Simulation summary

LAK gives VSiGe [P3212] an average DOS within approximately ±0.2 eV of the Fermi level of 0.516 states/eV per atom.
HSE06 hybrid DFT gives In4NPAs2 [P3m1] (-1.5% biaxial strain in the (10-10) plane) a cell volume per atom of 23.9 Å³ per atom.
PBEsol+SOC gives W3NbC2Si2 [P3m1] an average DOS within approximately ±0.2 eV of the Fermi level of 0.483 states/eV per atom.
HSE06 hybrid DFT gives NbIrGe [P-6m2] a minimum optical phonon frequency ω_min at the Γ point (imaginary modes negative) of 114.5 cm-1.
PET-OMAD-S (machine-learned potential) gives ordered Hg0.5Zn0.5Se0.75Te0.25 [R3m] (remark: without LO-TO splitting) an ω_max(Γ) of 219 cm-1.
optB86b-vdW predicts that TiTe2 [R-3m] has a minimum optical phonon frequency ω_min at the Γ point (imaginary modes negative) of 94.66 cm-1.
r2SCAN+rVV10 predicts that ScTiNi2 [P4/mmm] has a heat of formation of -0.43 eV per atom.
AM05 gives Hg3Te2Cl2 [I213] an average electronic part of the relative permittivity of 6.975, an orientationally averaged refractive index in the long-wavelength limit of 2.641 and a birefringence (n_e − n_o) of 0.000. Experimentally, it has a refractive index of 2.68 (at 700 nm, measured dispersion).
DFT (PBEsol) gives Cs2GeF2Cl4 [I4/mmm] (+2% isotropic strain within the (001) plane) a calculated lowest direct band-gap energy E_dir of 3.158 eV.
r2SCAN meta-GGA gives ScGaAl2N4 [P-42m] (-4.5% uniaxial strain along [001]) a cell volume per atom of 11.5 Å³ per atom.
r2SCAN meta-GGA gives KCaBr3 [Cmcm] (-2.25% isotropic strain within the (001) plane) a cell volume per atom of 31.4 Å³ per atom.
HSE06 hybrid DFT gives ZnRh2In [Fm-3m] (remark: without LO-TO splitting) an ω_max(Γ) of 207 cm-1.
DFT (PBEsol) gives V2MoO8 [Cmm2] (+2% strain along [100], no Poisson relaxation) a strain energy per atom of 4.596 meV per atom and a uniaxial normal stress (compression negative) of 5.675 GPa.
PET-MAD-S 1.6 (machine-learned potential) gives SrMgAu5 [I-4m2] a minimum optical phonon frequency ω_min at the Γ point (imaginary modes negative) of 45.94 cm-1.
HSE12s predicts that Co3N [P6322] has a magnetization M of 1.51 μB/atom.
HSE06 hybrid DFT gives antiperovskite Sr3SnO a calculated band gap of 0.18 eV.
r2SCAN meta-GGA predicts that ordered Mg0.4Zn0.6S0.2Se0.8 [R3m] (+0.8% isotropic strain within the (10-10) plane) has a strain energy per atom of 0.964 meV per atom and a half-trace of the in-plane stress tensor (compression negative) of 0.820 GPa.
LDA+SOC predicts that Sr2PtH4 [I4/mmm] has a C33 of 95.82 GPa, a C44 of 25.04 GPa, a Hill-averaged Poisson ratio of 0.269, a polycrystalline longitudinal elastic wave velocity v_l of 3.743 km/s, a polycrystalline shear wave velocity of 2.105 km/s and a θ_D^el of 293.0 K.
HSE06+D3 predicts that WSSe [P-6m2] (+2.4% shear strain between [1-100] and [0001]) (remark: without LO-TO splitting) has an ω_max(Γ) of 449 cm-1. In the lab, WSSe (Janus 2H-type monolayer, P3m1) shows a highest zone-centre phonon of 420 cm⁻¹ (monolayer, 298 K, Raman).
AM05 predicts that Ti2NiAg [P4/mmm] (keeping the Sc2NiAg lattice) has an average DOS within approximately ±0.2 eV of the Fermi level of 1.710 states/eV per atom, an average electron speed at the Fermi level of 1.855 10⁵ m/s, a DOS spin polarization near E_F of 26.27 % and a maximum spin magnetic moment on a single atom of 0.413 μB.
PET-MAD-S 1.6 (machine-learned potential) gives In2Ga3BAs6 [Pmm2] a cell volume per atom of 22.8 Å³ per atom.
optB88-vdW predicts that IrCuAl4 [C2/m] has an average DOS within approximately ±0.2 eV of the Fermi level of 0.270 states/eV per atom.
HSE06 hybrid DFT predicts that Ti6BAs2 [P-62m] has a heat of formation of -0.93 eV per atom.
DFT-LDA gives ordered MgGe0.5Si0.5N2 [I-4] a cell volume per atom of 10.9 Å³ per atom.